Simulation summary

1. NiAg in R-3m, +1.5% uniaxial strain along [0001]: EAM (force field) atomic volume 14.6 Å³/atom
2. C<sub>7</sub>Mo<sub>2</sub>Si<sub>5</sub> in R3m, No. 160, +1% (0001) biaxial strain: LAK N(E) within ~0.4 eV of E<sub>F</sub> 0.247 states/eV per atom
3. WNbS2Se2 in P3m1: r2SCAN+rVV10 computed band gap E<sub>g</sub> 0.00 eV
4. Pt3PdGeSi3 in Pm, -3.6% uniaxial strain along [010], other dimensions held: GGA-PBEsol mean NN distance 2.434 Å, shortest Pt nearest-neighbour distance 2.417 Å, largest Pt–ligand distance in the first coordination shell 2.974 Å
5. CoFeMn<sub>2</sub> in Pmm2, No. 25, +2% strain along [001], no Poisson relaxation: GGA-PBEsol (remark: doubtful) computed band gap E<sub>g</sub> 0.00 eV
6. ordered AlSe<sub>0.5</sub>S<sub>0.5</sub> in P3m1, No. 156, P3m1 ordering, 33% unlike pairs: r2SCAN+D4 (remark: doubtful: it includes the strain energy of another functional's geometry) ΔE relative to the P-6m2 ordered structure (33% unlike pairs) -0.002 meV per atom
7. S<sub>6</sub>SnTiV, 2D sheet: revPBE N(E) within ~0.2 eV of E<sub>F</sub> 0.460 states/eV per atom
8. CuK<sub>5</sub>Sb<sub>2</sub> in R-3m, No. 166, +2.4% (0001) biaxial strain: r2SCAN+D3(BJ)-ATM atomic volume 36.4 Å³/atom
9. LaTe2 in Pa-3: DFT-LDA (remark: doubtful) N(E) within ~0.4 eV of E<sub>F</sub> 0.847 states/eV per atom
10. manganese metagermanate in R3c, No. 161, -2.4% (0001) biaxial strain: rigid-ion Morse (force field) atomic volume 9.7 Å³/atom [observed: unstrained MnGeO3 (Pbca): volume = 12.07 Å³/atom (diffraction)]
11. Cl<sub>3</sub>NaTl in Fm-3m, No. 225: MACE-MPA-0 (machine-learned potential) atomic volume 34.5 Å³/atom
12. ordered ZnS<sub>0.5</sub>Se<sub>0.5</sub> in P-4m2, No. 115: r2SCAN meta-GGA (remark: doubtful: it includes the strain energy of another functional's geometry) formation energy -0.91 eV atom⁻¹